Simulation summary

At the PET-OMat-S (machine-learned potential) level, AlNbO4 (space group P-421m) shows a lowest zone-center optical phonon frequency (negative if imaginary) of -126.0 cm^-1. At the PET-OMat-S (machine-learned potential) level, Ca3SbVO7 (space group I4mm) (remark: without LO-TO splitting) shows a maximum zone-center phonon frequency (no LO-TO splitting) of 739 cm^-1. In the lab, MgGeN2 (Pna21) shows a band gap of 4.28 eV (film, optical transmittance). According to GW (G0W0 from PBE), MgGeN2 (space group P3m1) (shear strain of +2.25% between the [1-100] and [0001] directions) has a calculated smallest direct gap of 1.267 eV. According to DFT (PBE), Sr2MoCrO6 (space group P4/mmm) (+1% isotropic strain within the (001) plane) (remark: not the ground state) has a net magnetization of 0.21 μB per atom. According to DFT (PBE), Na2Si2O5 (space group P4/mmm) (+1% isotropic strain within the (100) plane) has an energy relative to the unstrained structure of -1.503 meV per atom and an average in-plane normal stress (+ tensile, − compressive) of -2.499 GPa. According to AM05, a 2D slab of NbSSe (biaxial in-plane strain ε = -1.5%) has a density of states N(E) averaged over approximately EF ± 0.2 eV of 0.893 states/eV per atom, an energy relative to the unstrained structure of 6.280 meV per atom and an average in-plane stress (tensile positive) of -2.196 N/m. According to revPBE, Ni2AlFe (space group P4/mmm) has a net magnetization of 0.85 μB per atom. According to PET-OMat-S (machine-learned potential), Sr2CoWS6 (space group Fm-3m) (at 4 GPa) has a volume per atom of 19.8 Å3/atom. According to SCAN, HfTi2TaSi4 (space group Pmmm) (pressurized to 16 GPa) has a density of states N(E) averaged over approximately EF ± 0.2 eV of 0.428 states/eV per atom. According to r2SCAN meta-GGA, wurtzite GaP has a ΔE relative to the ZB phase of 10.63 meV per atom. According to DFT (PBEsol), KLiNb2O6 (space group R32) has a calculated smallest direct gap of 1.941 eV. As measured, unstrained Si3N4 (Fd-3m) has a band gap of 5.05 eV. According to DFT (PBE), β-Si3N4 (space group P6_3/m) (-2.4% isotropic strain within the (0001) plane) has a calculated smallest direct gap of 4.204 eV. At the r2SCAN meta-GGA level, SnVN2F2 (space group Pm) shows a maximum spin magnetic moment on a single atom of 0.777 Bohr magnetons. Experimentally, unstrained AlN (P63mc) has a volume of 10.43 Å³/atom (diffraction). At the MEAM (force field) level, wurtzite AlN (space group P6_3mc) (uniaxial [0001] strain of +1.6%) shows a volume per atom of 10.5 Å3/atom. In the lab, unstrained NiSi (Pnma) shows a band gap of 0 eV (a metal, no gap). According to RPBE, NiSi (space group Pmmn) (-1.2% biaxial strain in the (100) plane) has a calculated band gap of 0.00 eV. At the PET-OMat-S (machine-learned potential) level, PbSnS2 (space group P4/mmm) (same cell size and shape as PbSnSe2) shows an isotropic shear modulus μ (Hill approximation) of 22.69 GPa, a Hill-averaged Young's modulus of 56.00 GPa, a second-order elastic constant C11 of 63.80 GPa, a second-order elastic constant C12 of 27.03 GPa, a second-order elastic constant C13 of 14.37 GPa and a second-order elastic constant C33 of 76.50 GPa. At the PBE0+D3(BJ)-ATM level, Sc5InN6 (space group C2/m) shows a calculated band gap of 2.33 eV. According to PET-OMat-S (machine-learned potential), AgScO2 (space group R-3m) (remark: without LO-TO splitting) has a maximum zone-center phonon frequency (no LO-TO splitting) of 508 cm^-1. According to DFT (PBE), In2NP (space group Pmc2_1) has an E_f of 0.02 eV per atom. At the PET-OMat-S (machine-learned potential) level, KLaMg2O4 (space group P4/mmm) (+3% isotropic strain within the (001) plane) shows a volume per atom of 15.8 Å3/atom. At the HSE06 hybrid DFT level, FeO4 (space group C2/c) shows a calculated band gap of 1.58 eV. Experiment gives FeCoNi (Fm-3m) a Young's modulus of 162 GPa (polycrystal). Experiment gives FeCoNi (fcc, Fm-3m) a shear modulus of 62.1 GPa. At the EAM (force field) level, FeCoNi (space group I4mm) shows an isotropic shear modulus μ (Hill approximation) of 43.27 GPa, a Hill-averaged Young's modulus of 118.6 GPa, a second-order elastic constant C11 of 157.6 GPa, a second-order elastic constant C12 of 145.3 GPa, a second-order elastic constant C13 of 152.0 GPa and a second-order elastic constant C33 of 171.7 GPa. According to DFT (PBEsol), CoRu (space group Cmmm) (at 6 GPa) has a volume per atom of 12.1 Å3/atom. According to LAK, PdPt3GeSi3 (space group Pm) (remark: doubtful: it includes the strain energy of another functional's geometry) has an E_f of -0.50 eV per atom. At the PET-MAD-S 1.6 (machine-learned potential) level, HgPbSSe (space group R3m) shows a second-order elastic constant C11 of 68.42 GPa, a second-order elastic constant C12 of 57.16 GPa, a second-order elastic constant C13 of 41.52 GPa, a second-order elastic constant C33 of 81.63 GPa and a second-order elastic constant C44 of -1.17 GPa. According to vdW-DF2, SnGeO4 (space group P2_1/c) (+0.5% isotropic strain within the (001) plane) has an energy relative to the unstrained structure of 0.298 meV per atom and an average in-plane normal stress (+ tensile, − compressive) of 1.065 GPa. According to revPBE, a sheet of SnSiSSe3 (on the lattice of SnGeSSe3) has a calculated band gap of 0.30 eV. At the PET-OMat-S (machine-learned potential) level, Pb2SSe (space group P4/mmm) shows a ΘD (elastic) of 194.9 K. At the DFT (PBE) level, tetragonal CuMnAs (space group P4/nmm) (+1.5% isotropic strain within the (001) plane) shows a net magnetization of 0.00 μB per atom. According to DFT (PBE), BaCaTi2O6 (space group Amm2) (-1% isotropic strain within the (001) plane) has a hole conductivity effective mass (directional harmonic mean) of 1.357 m_e, an energy relative to the unstrained structure of 2.836 meV per atom and an average in-plane normal stress (+ tensile, − compressive) of -3.371 GPa. According to DFT (PBEsol), TaNbMo2 (space group Imm2) has an E_f of -0.15 eV per atom. At the DFT (PBEsol) level, InAl3O6 (space group Cm) (-0.8% biaxial strain in the (001) plane) shows a volume per atom of 9.9 Å3/atom.